DFT results

DFT (r2SCAN) run on monoclinic Si8Ge3C3Sn2 (space group No. 6) finished: atomic volume = 17.9 Å³ per atom
DFT (PBEsol) run on monoclinic Zr3PtRhPdAlIn2 (space group No. 6) finished: atomic volume = 18.3 Å³ per atom
r²SCAN+D3(BJ) run on hexagonal BaMo3Te3 (space group No. 176) finished: atomic volume = 25.8 Å³ per atom
DFT (r2SCAN) run on monoclinic AlInBi4Se8 (space group No. 10) (remark: doubtful: it relaxed to a cell whose proportions differ from the given one's by over 8%) finished: atomic volume = 27.6 Å³ per atom
DFT (PBEsol) run on monoclinic Ti2Cd (space group No. 12) finished: atomic volume = 17.6 Å³ per atom [expt.: Ti2Cd (I4/mmm): volume 18.36 Å³/atom (diffraction)]
DFT (PBEsol) run on monoclinic V4Ga2BC (space group No. 6) finished: atomic volume = 11.9 Å³ per atom
EAM (force field) run on monoclinic Au5Ag2 (space group No. 15) finished: atomic volume = 16.9 Å³ per atom
DFT (PBEsol) run on tetragonal HfNbSn (space group No. 139) finished: atomic volume = 20.4 Å³ per atom
DFT (PBEsol) run on Ni4In6BiSb (space group Amm2) finished: atomic volume = 18.5 Å³ per atom
hybrid DFT (HSE06) run on monoclinic AlGa5P2As4 (space group No. 12) finished: atomic volume = 18.1 Å³ per atom
r²SCAN+D3(BJ) run on MoReS3Te (space group Pm) finished: atomic volume = 19.6 Å³ per atom
DFT (PBEsol) run on rhombohedral BaIn2O4 (space group No. 166) finished: atomic volume = 17.1 Å³ per atom [expt.: BaIn2O4 (P21/c): volume 14.68 Å³/atom (diffraction)]
DFT (r2SCAN) run on triclinic CuAg3Zn2Si2S8 (space group No. 1) finished: atomic volume = 20.0 Å³ per atom
DFT (PBEsol) run on Fe2Co4PdPt5 (space group Cm) finished: atomic volume = 13.2 Å³ per atom
MACE-MPA-0 (machine-learned potential) run on HfV2Mo3Si3 (space group Amm2) finished: atomic volume = 15.0 Å³ per atom
DFT (r2SCAN) run on barite-type TlO4Cl finished: atomic volume = 16.7 Å³ per atom [expt.: volume 17.02 Å³/atom (diffraction)]